First-principles data

crystal & space group & system & method & remark & result & experimental value \\
\hline
AlP & Pa-3 & - & PBEsol & - & average volume per atom 18.6 Å³ per atom & - \\
Lu₃PbS₄ & Pm3̄m, No. 221 & - & LDA & - & density of states N(E) averaged over approximately E_F ± 0.2 eV 0.450 states/eV per atom & - \\
Zr₄VC₅ & R3̄m, No. 166 & - & PBE & - & density of states N(E) averaged over approximately E_F ± 0.2 eV 0.302 states/eV per atom & - \\
titanium orthosilicate & R3̄m, No. 166 & P = 4 GPa & PBE & - & electron effective mass 1.25 m_e & - \\
AuCr₂GaO₄ & C2/m, No. 12 & biaxial ε_∥ = +1%, (001) plane & PBEsol & not the ground state & maximum first-shell bond length around oxygen 2.150 Å; strain component in the direction normal to (001) -0.972 % & - \\
Si2GeSn & P-4m2 & - & HSE06 & - & calculated min. direct gap 0.816 eV & - \\
ordered SnHf₀.₅Ti₀.₅O₃ & Amm2, No. 38 & uniaxial strain ε = +1.2% along [001] & LAK & - & harmonic average of the effective mass of holes over crystal directions 0.529 m_e & - \\
MgCd₂PAs & P3m1, No. 156 & - & LDA & - & incompressibility 70 GPa & - \\
ordered CdS₀.₅Se₀.₅ & P4/mmm, No. 123 & P4/mmm starting geometry & PET-OMat-S (machine-learned potential) & - & ΔH_f -0.48 eV per atom & - \\
D022 niobium trialuminide & - & [110], [001] shear strain component = +2.25% & PBEsol & - & mean nearest-neighbour distance 2.700 Å; minimum first-shell coordination distance d_min of Al 2.696 Å; maximum first-shell bond length around aluminum 2.896 Å & - \\
HfZr2N3 & P-3m1 & - & MACE-MPA-0 (machine-learned potential) & - & ΔH_f -1.78 eV per atom & - \\
Cu2CdSnO4 & C2/m & +1% biaxial strain in the (001) plane & PBEsol & - & average volume per atom 14.0 Å³ per atom & - \\
CuPt-type In₀.₅Ga₀.₅P & - & - & PET-OMAD-S (machine-learned potential) & - & average volume per atom 22.7 Å³ per atom & - \\
CdSiN₂ & R3m, No. 160 & biaxial ε_∥ = -1%, (0001) plane & r2SCAN & - & energy relative to the unstrained structure 2.371 meV/atom; average of the two in-plane principal stresses (tension taken as positive) -3.040 GPa & - \\
MgAg₂ & Immm, No. 71 & uniaxial strain ε = -1.5% along [001] & r2SCAN & - & average volume per atom 17.6 Å³ per atom & - \\
AuTlCl₄ & C2/m, No. 12 & - & PBE+D3(BJ) & - & average volume per atom 26.3 Å³ per atom & AuTlCl4 (C2/c): volume 28.26 Å³/atom (diffraction) \\